DFT results

PET-MAD-S 1.6+D3(BJ) (machine-learned potential) predicts that ordered Cd0.5Zn0.5Se [No. 160] (remark: without LO-TO splitting) has a highest optical phonon frequency at Γ of 232 cm⁻¹.
PBEsol gives RuCo2NiSi4 [R-3m] an average DOS within approximately ±0.2 eV of the Fermi level of 0.391 states/eV per atom.
rev-vdW-DF2 predicts that AlBSb2 [No. 51] has a ΔEf of 0.7 eV per atom.
LDA predicts that fluorite-type CoSi2 [No. 225] has a ΔEf of -0.6 eV per atom. In experiments on it, the formation enthalpy is -98.7 kJ/mol, or -0.341 eV/atom (powder, 298 K, Knudsen effusion mass spectrometry).
PBE gives a sheet of Sn2ZnO3 (+4% biaxial strain in its plane) a softest optical mode frequency at q = 0 (negative if unstable) of 38.08 cm⁻¹.
PBE gives MnS2 [No. 227] (+0.75% strain applied along the [111] axis) a magnetization M of 1.0 μ_B/atom.
optB88-vdW predicts that ZrSiO4 [C2] (on the lattice of GeSiO4) has a calculated energy band gap of 4.6 eV. In experiments on unstrained ZrSiO4 (phase not stated), the band gap is 6.5 eV (approximate).
PBEsol gives WRu2Al [No. 225] (remark: without LO-TO splitting) a highest optical phonon frequency at Γ of 315 cm⁻¹.
CHGNet 0.3.0 (machine-learned potential) predicts that ordered LiZn0.5Cd0.5P [No. 115] (+1% strain applied along the [100] axis) has a strain-induced change in total energy of 0.176 meV/atom and a σ (uniaxial, tension positive) of 0.385 GPa.
r2SCAN gives InBN2 [No. 8] (+1% strain applied along the [010] axis) a lattice parameter a of 12.96 Å, a unit-cell parameter b of 2.805 Å, a c of 5.306 Å, a calculated density of 5.585 g/cm³, an average nearest-neighbor distance ⟨dNN⟩ of 1.652 Å and a smallest first-neighbour distance of nitrogen of 1.469 Å.
PBE gives Pd4S5F3 [No. 44] (at p = 6 GPa) a volume per atom of 16 Å3/atom.
PBE predicts that GaAl2N3 [Pm] (-0.5% uniaxial strain along [010]) has a lattice parameter a of 5.455 Å, a unit-cell parameter b of 3.133 Å, a c of 7.712 Å, a calculated density of 4.175 g/cm³, an average nearest-neighbor distance ⟨dNN⟩ of 1.911 Å and a smallest first-neighbour distance of nitrogen of 1.898 Å.
PBE gives Al2AsBi [No. 156] (keeping the Al2AsSb lattice) a compression modulus of 60 GPa.
LDA predicts that Zr3HfO8 [P4/mmm] (at 4.5 GPa) has a calculated minimum direct energy gap of 3.453 eV.
r2SCAN gives WTi3Si3Ge [No. 6] (biaxially strained by +1.2% in the (001) plane) a volume per atom of 15 Å3/atom.
PBE predicts that Ni3AuAl [No. 198] has a magnetization M of 0.0 μ_B/atom.